| formula | space group | case | experiment | method | result |
|---|---|---|---|---|---|
| orthorhombic Hf$_2$RuNi | Immm, No. 71 | - | - | PBE | cell volume per atom 17 Å^3/atom |
| Zn2HfPbO6 | R3 | - | - | HSE06@PBE | computed band gap E$_g$ 3.0 eV |
| rhombohedral HgTiO$_3$ | R$\bar{3}$c, No. 167 | - | - | optB88-vdW | computed E$_g$ (direct) 1.522 eV |
| Ba2TiVS6 | P-3m1 | - | - | PBEsol | lattice parameter along the a axis 6.669 angstrom; unit-cell edge length c 5.576 angstrom; density ρ 4.375 g/cm³; mean NN distance 2.559 angstrom |
| monoclinic PbZn$_3$Se$_2$Te$_2$ | Cm, No. 8 | under biaxial strain of +2.4% in the (010) plane | - | PBE+D3 | computed E$_g$ (direct) 1.130 eV |
| RuLaBa2O6 | R-3 | - | RuLaBa2O6 (P-1): ordered moment = 1.96 μB (powder, for Ru, neutron diffraction) | vdW-DF-cx | maximum site-projected spin moment 1.883 μ_B; total-energy difference E − E_P$\bar{1}$ 0.04 meV atom⁻¹ |
| BiRuTi2O6 | R3 | - | - | PBEsol | cell volume per atom 11 Å^3/atom |
| orthorhombic InCuO | Cmme, No. 67 | - | - | SCAN | density of states within about 0.4 eV of the Fermi energy 0.158 states/eV per atom |
| orthorhombic TaSi$_2$C$_3$ | Imm2, No. 44 | - | - | r²SCAN | density of states within about 0.2 eV of the Fermi energy 0.176 states/eV per atom |
| orthorhombic Hf$_2$ZrGeO$_8$ | Pmm2, No. 25 | - | - | revTPSS | computed E$_g$ (direct) 1.120 eV |
| trigonal Ge$_7$Si | P3m1, No. 156 | - | - | r2SCAN0 | computed E$_g$ (direct) 1.590 eV |
| rhombohedral Nb$_5$CN$_4$ | R$\bar{3}$m, No. 166 | - | - | PET-MAD-S 1.6 (machine-learned potential) | elastic modulus C$_{44}$ 144.4 GPa; Poisson's ratio (Voigt–Reuss–Hill average) 0.352; polycrystalline P-wave velocity 6.970 km s⁻¹; transverse wave speed c$_T$ in a polycrystalline solid 3.330 km s⁻¹; θ$_D$ from elastic constants 501.6 K |
| rhombohedral PdPtF$_6$ | R$\bar{3}$, No. 148 | - | a = 5.038, c = 14.316 Å (single crystal, X-ray diffraction) | PBEsol | density ρ 6.513 g/cm³; mean NN distance 1.985 angstrom; lattice parameter along the a axis 5.043 angstrom; unit-cell edge length c 14.43 angstrom; mean distance between the palladium site and the 6 closest atoms 2.109 angstrom |
| rhombohedral SnC | R$\bar{3}$m, No. 166 | - | - | WC | density of states within about 0.2 eV of the Fermi energy 0.141 states/eV per atom |
| Mo3InSe3 | P63/m | -1.5% uniaxial strain along [11-20] | - | LDA | cell volume per atom 20 Å^3/atom |
| rock-salt HfN | Fm-3m | - | - | r²SCAN | density of states within about 0.2 eV of the Fermi energy 0.301 states/eV per atom; average band velocity magnitude at E$_F$ 10.99 10⁵ m/s |